## Ti3C2O2 [R-3m]
r²SCAN+rVV10 results
density: 4.41 g cm⁻³
ΔE vs. competing phases: 148 meV atom⁻¹
energy of cohesion: 7.03 eV atom⁻¹
Fermi-level density of states: 0.11 per eV per atom

## BeGe20Si10N40 [No. 6]
r²SCAN results
formation energy: -0.53 eV atom⁻¹

## Bi2Ni(TeO6)(SeO4)2 [No. 163]
r²SCAN+rVV10 results
G: 24 GPa
elastic modulus: 63 GPa

## Cu3W2O8 (copper tungsten oxide) [No. 2]
r²SCAN results
density: 7.44 g cm⁻³
ΔE vs. competing phases: 18 meV atom⁻¹
energy of cohesion: 5.52 eV atom⁻¹

## Ti8Ru13Ge7 (titanium ruthenium germanide) [No. 1]
r²SCAN results
formation energy: -0.72 eV atom⁻¹

## W4Mo3Sb4S14 [No. 147]
r²SCAN results
density: 5.60 g cm⁻³
ΔE vs. competing phases: 11 meV atom⁻¹
energy of cohesion: 4.77 eV atom⁻¹

## Li2VF6 (lithium vanadium fluoride) [No. 12]
r²SCAN results
formation energy: -3.18 eV atom⁻¹

## Ge13As4Te2 [No. 227]
r²SCAN+rVV10 results
G: 36 GPa
elastic modulus: 91 GPa

## Sc3Se4 (scandium selenide) [No. 65]
r²SCAN results
formation energy: -1.96 eV atom⁻¹

## Sc8C5H3 [No. 115]
GGA-PBEsol results
formation energy: -0.60 eV atom⁻¹

## sodium aluminate [No. 33]
HSE06 results
calculated minimum direct band gap: 5.74 eV

## ZnGa2GeAs4 [No. 82]
r²SCAN+rVV10 results
formation energy: -0.32 eV atom⁻¹

## Ra2Hf6N9 [P-1], (100) surface
r²SCAN results
surface energy σ: 0.25 J/m²

## Na2Ba9Sn3O4 (sodium barium tin oxide) [No. 65], (010) surface plane
r²SCAN results
remark: on (010), N next to Ba and Na, H to O
r2SCAN dissociative adsorption energy of NH3 (adjacent fragments): -0.82 eV

## Sc2S3 [Fddd], (100) surface
the study of adsorption in HSE06 (starting from r²SCAN's structures) results
E_ads of CO (HSE06): -0.44 eV

## Sn4SbTe2 [R-3m], (0001) surface
GGA-PBEsol results
surface energy σ: 0.12 J/m²

## TiAg2Al5 intermetallic [No. 123]
r²SCAN results
G: 72 GPa
elastic modulus: 178 GPa

## Mg3Al2Ge3P8 [No. 81]
r²SCAN results
density: 2.84 g cm⁻³
ΔE vs. competing phases: 19 meV atom⁻¹
energy of cohesion: 3.66 eV atom⁻¹

## LaHf2TaC2N2 [No. 166]
r²SCAN results
density: 11.69 g cm⁻³
energy of cohesion: 7.51 eV atom⁻¹
Fermi-level density of states: 0.27 per eV per atom

## DyZnAsO [No. 186]
HSE06 results
remark: 4f levels left out
calculated band gap: 1.95 eV

## CuGeAsS [No. 29]
r²SCAN results
bulk modulus B0: 75 GPa

## LaCoSi2 (lanthanum cobalt silicide) [No. 63]
r²SCAN results
density: 5.87 g cm⁻³
ΔE vs. competing phases: 26 meV atom⁻¹
energy of cohesion: 5.18 eV atom⁻¹
Fermi-level density of states: 0.48 per eV per atom

## Cs2NaYI6 (cesium sodium yttrium iodide) [No. 14]
an estimate of Ce³⁺'s light (PBEsol ΔSCF and a learned potential's force constants, scaled to measurement) results
estimated Eem (Ce³⁺, 5d→4f): 3.27 eV

## LiFeAl4O8 (lithium iron aluminum oxide) [No. 216]
r²SCAN+U results
atomic volume: 9.2 Å^3/atom

## Pb2SbF7 [No. 36]
HSE06 results
calculated band gap: 5.70 eV

## CuMg12BS14 [No. 1]
r²SCANh results
atomic volume: 21.3 Å^3/atom

## chalcopyrite MnSnAs2
r²SCAN results
calculated band gap: 1.08 eV

## ordered Hg0.25Zn0.75GeI4 [No. 6]
r²SCAN results
total magnetic moment per atom: 0.00 Bohr magnetons per atom

## La2CoHfO6 (lanthanum cobalt hafnium oxide) [No. 12]
r²SCAN+U results
site magnetic moment (max.): 2.61 μB
μ0M: 0.00 T
E(lowest non-FM order) − E(FM): -3 meV per magnetic atom

## Ru5Rh7 intermetallic [No. 160]
r²SCAN results
G: 161 GPa
elastic modulus: 411 GPa

## Sc2TaC3 (scandium tantalum carbide) [No. 164]
r²SCAN results
density: 7.06 g cm⁻³
ΔE vs. competing phases: 115 meV atom⁻¹
energy of cohesion: 7.11 eV atom⁻¹
Fermi-level density of states: 0.39 per eV per atom

## Ba3Si2O7 [No. 14]
r²SCAN results
formation energy: -3.23 eV atom⁻¹